Calculated properties

Q: What does PET-MAD-S 1.6 (machine-learned potential) give for TiNb2Si6 (C222) (remark: without LO-TO splitting)?
A: The highest-frequency Γ mode without LO–TO splitting is 383 1/cm.

Q: What does r2SCAN+D3(BJ) give for Cd3Zn2Se2Te3 (R3m)?
A: The mean atomic volume is 29 Å3/atom.

Q: What does HISS give for AgHg2GaSe2S2 (Cm)?
A: The calculated band gap Eg is 1.1 eV.

Task: estimate the HSEsol result for W2MoSi (Ama2) (remark: doubtful).
Answer: density of states within about 0.2 eV of the Fermi energy 0.313 states/eV per atom

Q: What does HSE06 give for L1₁-ordered CuPt?
A: The mean atomic volume is 14 Å3/atom.

Task: estimate the MVS result for PtZr2HfS8 (#12).
Answer: orientationally averaged effective hole mass (harmonic average) 0.597 m0

Q: What does MS-PBEl give for CsNaK2I4 (P2/m)?
A: The orientationally averaged effective hole mass (harmonic average) is 1.393 m0.

Q: What does PBEsol give for Al4CuPtY2 (#38) (on the lattice of Sc2PtCuAl4)?
A: The density of states within about 0.2 eV of the Fermi energy is 0.274 states/eV per atom.

Task: estimate the PET-OMat-S (machine-learned potential) result for Al4PtRu3 (#47).
Answer: GH 101.7 GPa, E_VRH 259.6 GPa, ν (Hill average) 0.277, longitudinal sound velocity vl (polycrystalline) 5.993 km/s, shear sound speed (polycrystalline) 3.330 km/s and θD from elastic constants 461.2 K

Task: estimate the PBEsol result for Zn3Si (#194) (on the lattice of Cu3Si).
Answer: density of states within about 0.2 eV of the Fermi energy 0.309 states/eV per atom

Q: What does PBEsol give for WCo2 (Immm)?
A: The net spin moment is 0.3 μB per atom.

Q: What does LAK give for MnCu2GeSe3Te (#8)?
A: The maximum site-projected spin moment is 4.363 Bohr magnetons.

Task: estimate the r2SCAN+rVV10 result for AlIn5As3Sb3 (#156).
Answer: formation enthalpy -0.3 eV/atom

Q: What does AM05 give for ZnMg3Te4 (#215) (+4.5% biaxial strain in the (111) plane)?
A: The energy difference ΔE with respect to the unstrained lattice is 26.30 meV per atom and the mean in-plane stress (negative in compression) is 2.791 GPa.

Task: estimate the HSE06 result for B19 WIr (Pmma) (+1.6% biaxial strain in the (001) plane, other dimensions held).
Answer: calculated band gap Eg 0.0 eV

Task: estimate the r²SCAN result for Zn3Cd2S2Se3 (#44) (-1.5% uniaxial strain along [010]) (remark: without LO-TO splitting).
Answer: highest-frequency Γ mode without LO–TO splitting 305 1/cm

Q: What does LAK give for CsInBr2 (R-3m) (+2.25% biaxial strain in the (0001) plane)?
A: The energy difference ΔE with respect to the unstrained lattice is 2.070 meV per atom and the mean in-plane stress (negative in compression) is 0.328 GPa.

Task: estimate the TM result for PtB2 (platinum diboride) (#59).
Answer: mean atomic volume 10 Å3/atom

Q: What does r2SCAN+SOC give for Cu2Pt2Ba (#139)?
A: The formation enthalpy is -0.3 eV/atom.

Task: estimate the PBEsol result for Sn4CdZn3Ba4 (#44).
Answer: mean atomic volume 31 Å3/atom

Task: estimate the PET-OMat-S (machine-learned potential) result for Co2RuScC (#123).
Answer: mean atomic volume 12 Å3/atom

Q: What does SevenNet-l3i5 (machine-learned potential) give for GaAlNP (P3m1)?
A: The bulk modulus B is 101 GPa.

When NbRhSn (F-43m) is measured, the volume is 19.21 Å³/atom (diffraction).
Task: estimate the LDA result for NbRhSn (F-43m).
Answer: mean atomic volume 19 Å3/atom

Task: estimate the optPBE-vdW result for ZnMgSe2 (#160).
Answer: electron effective mass m* 0.13 m0

Q: What does LDA give for NbS2 (niobium disulfide) (#166) (at 0.5 GPa)?
A: The density of states within about 0.2 eV of the Fermi energy is 0.625 states/eV per atom and the average Fermi velocity is 4.272 10⁵ m/s.

Q: What does vdW-DF2 give for GaTaO4 (gallium tantalate) (#65) (+1% uniaxial strain along [010])?
A: The energy difference ΔE with respect to the unstrained lattice is 0.584 meV per atom and the σ_uniaxial (tensile > 0) is 1.792 GPa.

Task: estimate the MACE-MPA-0 (machine-learned potential) result for Au6Mg3Ca2Li (#65).
Answer: mean atomic volume 20 Å3/atom

Task: estimate the revTPSS result for Zr2Si3C4Ge (I-4m2).
Answer: density of states within about 0.2 eV of the Fermi energy 0.158 states/eV per atom

Q: What does PBEsol give for LiAuH2 (R-3m) (-3% uniaxial strain along [11-20], other dimensions held) (remark: without LO-TO splitting)?
A: The highest-frequency Γ mode without LO–TO splitting is 2003 1/cm.

Q: What does MACE-MPA-0 (machine-learned potential) give for SrGeN2O8 (#12) (remark: without LO-TO splitting)?
A: The highest-frequency Γ mode without LO–TO splitting is 1137 1/cm.

In experiments on YVO4 (I41/amd), the thermal conductivity is 9.5 W/(m K) (single crystal, along c, undoped, approximate literature average) and the thermal conductivity is 8.9 W/(m K) (in the basal plane, 295 K, quasi-one-dimensional flash method).
Q: What does r²SCAN give for scheelite-type yttrium orthovanadate (#88)?
A: The frequency of the lowest Γ-point optical mode (negative values denote imaginary frequencies) is 151.9 1/cm, the mean phonon thermal conductivity κph at a temperature of 300 K is 7.355 W/mK, the basal-plane (⊥ c) lattice thermal conductivity at room temperature is 7.889 W/mK, the κph ∥ c at room temperature is 6.289 W/mK and the isotopically pure lattice thermal conductivity κ_pure at room temperature, averaged over x, y and z is 7.359 W/mK.

Task: estimate the MS1 result for MgBeZn2O4 (P3m1).
Answer: mean atomic volume 11 Å3/atom